First-principles data

Formula & Space group & Case & Functional & Result & measured \\
\hline
trigonal ordered In$_{0.5}$Al$_{0.5}$P & P3m1 & - & PBEsol on HSE06 bands + spin-orbit coupling & isotropic average of the electron mobility at T = 300 K 157.9 cm2/V·s; in-plane (basal) electron mobility at 300 K 158.0 cm2/V·s; c-axis electron mobility μ$_n$ (300 K) 157.8 cm2/V·s; mean μ$_e$ in the strained plane at 300 K 158.0 cm2/V·s; μ$_e$ at 300 K (⊥ strained plane) 157.8 cm2/V·s; hole mobility μ$_h$ at 300 K (averaged over directions) 146.4 cm2/V·s & In0.5Al0.5P (alloy, F-43m): electron mobility 400 cm²/(V s) (1e+17 carriers per cm³, 300 K, n-type, Se-doped) \\
rhombohedral InBPSb & R3m & - & PBEsol on HSE06 bands + spin-orbit coupling & isotropic average of the electron mobility at T = 300 K 283.3 cm2/V·s; in-plane (basal) electron mobility at 300 K 260.4 cm2/V·s; c-axis electron mobility μ$_n$ (300 K) 329.3 cm2/V·s; mean μ$_e$ in the strained plane at 300 K 260.4 cm2/V·s; μ$_e$ at 300 K (⊥ strained plane) 329.3 cm2/V·s; hole mobility μ$_h$ at 300 K (averaged over directions) 896.1 cm2/V·s & - \\
zinc-blende ZnSe & F-43m & +1.5% biaxial strain in the (001) plane & PBEsol on HSE06 bands + spin-orbit coupling & isotropic average of the electron mobility at T = 300 K 770.2 cm2/V·s; mean μ$_e$ in the strained plane at 300 K 771.8 cm2/V·s; μ$_e$ at 300 K (⊥ strained plane) 767.1 cm2/V·s; hole mobility μ$_h$ at 300 K (averaged over directions) 91.81 cm2/V·s; in-plane averaged hole mobility μ$_h$ (strained plane, T = 300 K) 77.86 cm2/V·s; 300 K hole mobility in the direction normal to the strained plane 119.7 cm2/V·s & unstrained ZnSe (F-43m): electron mobility 540 cm²/(V s) (300 K, drift mobility, purest material), hole mobility 28 cm²/(V s) (298 K) \\
gallium antimonide & - & - & PBEsol on HSE06 bands + spin-orbit coupling & isotropic average of the electron mobility at T = 300 K 34380 cm2/V·s; electron mobility parallel to the applied stress at 300 K 34380 cm2/V·s; mean transverse electron mobility (⊥ to the loading axis, 300 K) 34380 cm2/V·s; hole mobility μ$_h$ at 300 K (averaged over directions) 935.3 cm2/V·s; hole mobility parallel to the applied stress at 300 K 935.3 cm2/V·s; mean transverse hole mobility μ$_h$ (⊥ loading axis, T = 300 K) 935.3 cm2/V·s & electron mobility 0.5 m²/(V s) (zinc blende, 298 K), hole mobility 880 cm²/(V s) (zincblende, 300 K, acceptor density about 1e17 cm-3) \\
zinc-blende boron phosphide & - & -1.2% uniaxial deformation along [111] & PBEsol on HSE06 bands + spin-orbit coupling & isotropic average of the electron mobility at T = 300 K 1173 cm2/V·s; electron mobility parallel to the applied stress at 300 K 1020 cm2/V·s; mean transverse electron mobility (⊥ to the loading axis, 300 K) 1250 cm2/V·s; hole mobility μ$_h$ at 300 K (averaged over directions) 2531 cm2/V·s; hole mobility parallel to the applied stress at 300 K 5465 cm2/V·s; mean transverse hole mobility μ$_h$ (⊥ loading axis, T = 300 K) 1064 cm2/V·s & unstrained BP (F-43m): electron mobility 40 cm²/(V s) (300 K); unstrained BP (sphalerite, F-43m): hole mobility 70 cm²/(V s) (300 K, low-temperature form) \\
GaAl2N3 & I-4m2 & - & PBEsol on HSE06 bands + spin-orbit coupling & isotropic average of the electron mobility at T = 300 K 517.4 cm2/V·s; in-plane (basal) electron mobility at 300 K 474.1 cm2/V·s; c-axis electron mobility μ$_n$ (300 K) 604.2 cm2/V·s; hole mobility μ$_h$ at 300 K (averaged over directions) 43.19 cm2/V·s; μ$_h$ (⊥ c, 300 K) 46.57 cm2/V·s; c-axis μ$_p$ at 300 K 36.43 cm2/V·s & - \\
cubic boron arsenide & - & - & PBEsol on HSE06 bands + spin-orbit coupling & isotropic average of the electron mobility at T = 300 K 1343 cm2/V·s; electron mobility parallel to the applied stress at 300 K 1343 cm2/V·s; mean transverse electron mobility (⊥ to the loading axis, 300 K) 1343 cm2/V·s; hole mobility μ$_h$ at 300 K (averaged over directions) 2149 cm2/V·s; hole mobility parallel to the applied stress at 300 K 2149 cm2/V·s; mean transverse hole mobility μ$_h$ (⊥ loading axis, T = 300 K) 2149 cm2/V·s & - \\
trigonal MgZn$_2$O$_3$ & P3m1 & +0.5% uniaxial deformation along [0001] & PBEsol on HSE06 bands + spin-orbit coupling & isotropic average of the electron mobility at T = 300 K 211.1 cm2/V·s; electron mobility parallel to the applied stress at 300 K 218.4 cm2/V·s; mean transverse electron mobility (⊥ to the loading axis, 300 K) 207.5 cm2/V·s & - \\
AlSb & F-43m & -3% biaxial strain in the (110) plane & PBEsol on HSE06 bands + spin-orbit coupling & isotropic average of the electron mobility at T = 300 K 266.8 cm2/V·s; mean μ$_e$ in the strained plane at 300 K 97.48 cm2/V·s; μ$_e$ at 300 K (⊥ strained plane) 605.6 cm2/V·s; hole mobility μ$_h$ at 300 K (averaged over directions) 1245 cm2/V·s; in-plane averaged hole mobility μ$_h$ (strained plane, T = 300 K) 1632 cm2/V·s; 300 K hole mobility in the direction normal to the strained plane 472.7 cm2/V·s & unstrained AlSb (F-43m): electron mobility 200 cm²/(V s) (295 K, Hall mobility), hole mobility 0.042 m²/(V s) (300 K, pure) \\
CaGaSiH & P3m1 & - & PBEsol on HSE06 bands + spin-orbit coupling & isotropic average of the electron mobility at T = 300 K 289.5 cm2/V·s; in-plane (basal) electron mobility at 300 K 351.6 cm2/V·s; c-axis electron mobility μ$_n$ (300 K) 165.2 cm2/V·s; mean μ$_e$ in the strained plane at 300 K 351.6 cm2/V·s; μ$_e$ at 300 K (⊥ strained plane) 165.2 cm2/V·s; hole mobility μ$_h$ at 300 K (averaged over directions) 421.9 cm2/V·s & - \\
rhombohedral ordered In$_{0.5}$Ga$_{0.5}$N & R3m & +3% uniaxial deformation along [0001] & PBEsol on HSE06 bands + spin-orbit coupling & isotropic average of the electron mobility at T = 300 K 3015 cm2/V·s; electron mobility parallel to the applied stress at 300 K 3263 cm2/V·s; mean transverse electron mobility (⊥ to the loading axis, 300 K) 2892 cm2/V·s; hole mobility μ$_h$ at 300 K (averaged over directions) 79.70 cm2/V·s; hole mobility parallel to the applied stress at 300 K 29.75 cm2/V·s; mean transverse hole mobility μ$_h$ (⊥ loading axis, T = 300 K) 104.7 cm2/V·s & - \\
rhombohedral ordered Sc$_{0.25}$In$_{0.5}$Ga$_{0.25}$N & R-3m & - & PBEsol on HSE06 bands + spin-orbit coupling & isotropic average of the electron mobility at T = 300 K 511.6 cm2/V·s; in-plane (basal) electron mobility at 300 K 501.4 cm2/V·s; c-axis electron mobility μ$_n$ (300 K) 532.0 cm2/V·s; hole mobility μ$_h$ at 300 K (averaged over directions) 45.71 cm2/V·s; μ$_h$ (⊥ c, 300 K) 60.38 cm2/V·s; c-axis μ$_p$ at 300 K 16.35 cm2/V·s & - \\